tetragonal CaPbF$_{4}$ (P4/nmm) / LAK / harmonic mean of the directional hole effective masses 2.370 m0
monoclinic ScTaCl$_{8}$ (P2) / PBE+D3(BJ) (remark: doubtful) / harmonic mean of the directional hole effective masses 2.238 m0
trigonal CoNi$_{2}$Si$_{6}$ (P$\bar{3}$m1), -1.5% biaxial strain in the (0001) plane / r2SCAN+rVV10 / DOS near E$_{F}$ (about ±0.2 eV) 0.121 states/eV per atom / total energy per atom referenced to zero strain 6.744 meV atom⁻¹ / average in-plane stress (σ$_{xx}$ + σ$_{yy}$)/2 (tensile > 0) -6.168 GPa
tetragonal CoPt$_{2}$Ni$_{3}$Si$_{6}$ (P4mm), +0.5% biaxial strain in the (001) plane / LDA (VWN) / DOS near E$_{F}$ (about ±0.4 eV) 0.289 states/eV per atom
tetragonal HgCl$_{2}$ (I$\bar{4}$2d) / DFT-PBE (remark: doubtful: it relaxed to a cell whose proportions differ from the given one's by over 8%) / Hill shear modulus 1.30 GPa / E$_{Hill}$ 3.41 GPa / c$_{11}$ 4.18 GPa / c$_{12}$ 1.44 GPa / c$_{13}$ 4.43 GPa / c$_{33}$ 8.62 GPa
MgSiNi3 (Pm-3m) / DFT-PBE / volumetric mass density 5.006 g cm⁻³ / mean distance to the closest neighbouring atom 2.291 Å / lattice parameter a 4.232 Å / average of the 6 shortest interatomic distances from the Si site 2.116 Å
monoclinic Ga$_{3}$Al$_{5}$N$_{3}$As$_{5}$ (Cm) / DFT-PBEsol / calculated energy band gap 0.00 eV
tetragonal ordered Sn$_{0.0625}$Ge$_{0.0625}$Si$_{0.875}$ (P$\bar{4}$2m) / TPSS / calculated lowest direct bandgap 0.328 eV
alpha-quartz SiO$_{2}$ / GLLB-SC / calculated energy band gap 9.79 eV [observed: band gap = 9.0 eV (quartz, approximate)]
TaNb3Se6 (Pm) / DFT-PBE / DOS near E$_{F}$ (about ±0.2 eV) 0.486 states/eV per atom
hexagonal CaCuP (P6$_{3}$/mmc) / DFT-PBE (remark: doubtful: the average over energy may be far from the value at the Fermi level itself, and can even change the other way) / DOS near E$_{F}$ (about ±0.2 eV) 0.087 states/eV per atom
Sr3CuFe2O6 (P4/mmm), +0.8% biaxial strain in the (001) plane / DFT-PBEsol / strain component in the direction normal to (001) -0.718 %
monoclinic ordered W$_{0.75}$Mo$_{0.25}$Te$_{2}$ (Pm), -1% uniaxial strain along [100] / PBE+D3(BJ) / distance from tellurium to the furthest atom in its first coordination sphere 2.805 Å / mean transverse strain ε$_{trans}$ 0.380 %
sanmartinite (ZnWO$_{4}$), +0.75% uniaxial strain along [100] / DFT-PBEsol / calculated energy band gap 2.81 eV
rhombohedral Sn$_{5}$Ge$_{6}$Si$_{3}$ (R3m), -1.5% biaxial strain in the (0001) plane, other dimensions held / DFT-PBEsol / mean distance to the closest neighbouring atom 2.492 Å / shortest Sn–neighbor distance in the first coordination shell 2.551 Å / distance from tin to the furthest atom in its first coordination sphere 2.806 Å
rhombohedral InGa$_{2}$AlO$_{6}$ (R3), -1.5% biaxial strain in the (0001) plane, other dimensions held / DFT-PBE / total energy per atom referenced to zero strain 7.985 meV atom⁻¹ / average in-plane stress (σ$_{xx}$ + σ$_{yy}$)/2 (tensile > 0) -7.980 GPa
ZrSnS4, sheet, -0.5% biaxial strain in its plane / WC / calculated lowest direct bandgap 0.867 eV
LaLuO3 (P3m1), +2% biaxial strain in the (0001) plane, other dimensions held / HSE06@PBE / calculated energy band gap 5.90 eV [observed: unstrained LaLuO3 (perovskite, Pnma): optical gap = 5.6 eV]
monoclinic PbGe$_{5}$ (C2/m), -1.5% uniaxial strain along [100] / LAK / DOS near E$_{F}$ (about ±0.4 eV) 0.153 states/eV per atom
trigonal NbS$_{2}$ (P$\bar{3}$m1), +3% biaxial strain in the (0001) plane / GFN1-xTB (tight binding) / DOS near E$_{F}$ (about ±0.2 eV) 1.252 states/eV per atom / Fermi-surface average of v$_{F}$ 1.719 10⁵ m/s / average in-plane stress (σ$_{xx}$ + σ$_{yy}$)/2 (tensile > 0) 3.292 GPa
SnGeSeTe (Pm) / GLLB-SC / CBM effective mass 0.26 m0
monoclinic TiGeSiO$_{6}$ (P2), -2.4% uniaxial strain along [001] / DFT-r2SCAN / lattice parameter a 5.272 Å / unit-cell edge length b 6.002 Å / lattice constant c 5.292 Å / volumetric mass density 2.732 g cm⁻³ / mean distance to the closest neighbouring atom 1.674 Å / shortest O–neighbor distance in the first coordination shell 1.612 Å
antiperovskite Sr$_{3}$PbO (Pm$\bar{3}$m) / DFT-PBEsol / V/N 26.8 Å³/atom [observed: volume = 27.32 Å³/atom (diffraction)]
cubic CsSb$_{2}$Se$_{6}$ (Fd$\bar{3}$m) / SevenNet-0 (machine-learned potential) (remark: without LO-TO splitting) / highest Γ-point phonon frequency 162 cm^-1